{"formula": "NiAgGa₄", "sg": "P4/mmm, no. 123", "case": "ε_[001] = -3%, uniaxial", "xc": "r2SCAN meta-GGA", "mean atomic volume [Å³ per atom]": 16.7}
{"formula": "GeSb₃", "sg": "R3̄m, no. 166", "xc": "PET-MAD-S 1.6 (machine-learned potential)", "mean atomic volume [Å³ per atom]": 29.7}
{"formula": "Ti₂Nb₅", "sg": "R3̄m, no. 166", "xc": "MACE-MPA-0 (machine-learned potential)", "mean atomic volume [Å³ per atom]": 18.0}
{"formula": "MoCrSb₄", "sg": "Cm, no. 8", "case": "biaxial ε_∥ = -1.2%, (001) plane", "xc": "DFT (PBEsol)", "mean atomic volume [Å³ per atom]": 20.2}
{"formula": "Na₂GaI₃", "sg": "C2/m, no. 12", "case": "ordered, space group C2/m", "xc": "MACE-MPA-0 (machine-learned potential)", "mean atomic volume [Å³ per atom]": 35.8}
{"formula": "HgGaSbSe", "sg": "R3m, no. 160", "xc": "HSE06 hybrid DFT", "mean atomic volume [Å³ per atom]": 29.1}
{"formula": "C4H12Br4CuN2", "sg": "C2/c", "case": "at 9 GPa", "xc": "rVV10", "remark": "doubtful: the cell isn't fully relaxed", "mean atomic volume [Å³ per atom]": 9.4}
{"formula": "CrV₂WN₄", "sg": "P6̄m2, no. 187", "case": "ε_[0001] = +1.5%, uniaxial", "xc": "SOGGA", "mean atomic volume [Å³ per atom]": 8.7}
{"formula": "Ti₃VO₈", "sg": "C222, no. 21", "case": "biaxial ε_∥ = -0.75%, (100) plane", "xc": "r2SCAN meta-GGA", "mean atomic volume [Å³ per atom]": 11.2}
{"formula": "CuBS₂", "sg": "P2₁, no. 4", "case": "ε_[001] = +1.5%, uniaxial", "xc": "r2SCAN meta-GGA", "mean atomic volume [Å³ per atom]": 15.9}
{"formula": "cubic Laves phase ZrCr₂", "case": "biaxial ε_∥ = -1.5%, (111) plane", "xc": "PET-OMAD-S (machine-learned potential)", "mean atomic volume [Å³ per atom]": 14.5, "experiment": "unstrained ZrCr2 (Fd-3m): volume 15.65 Å³/atom (diffraction)"}
{"formula": "NiIr₅", "sg": "Cmmm, no. 65", "case": "biaxial ε_∥ = +2%, (001) plane", "xc": "DFT (PBEsol)", "mean atomic volume [Å³ per atom]": 13.8}
{"formula": "Fe₂CoPt₃", "sg": "Cmmm, no. 65", "case": "under an applied pressure of 20 GPa", "xc": "DFT (PBEsol)", "mean atomic volume [Å³ per atom]": 12.4}
{"formula": "Lu₃As₂Se", "sg": "P3̄m1, no. 164", "xc": "MS-B86bl", "remark": "doubtful: the cell isn't fully relaxed", "mean atomic volume [Å³ per atom]": 22.6}
{"formula": "URhSn", "sg": "P6̄2m, no. 189", "xc": "PET-OMat-S (machine-learned potential)", "mean atomic volume [Å³ per atom]": 21.2}
{"formula": "B₃AlP₄", "sg": "Amm2, no. 38", "xc": "DFT-LDA", "mean atomic volume [Å³ per atom]": 13.4}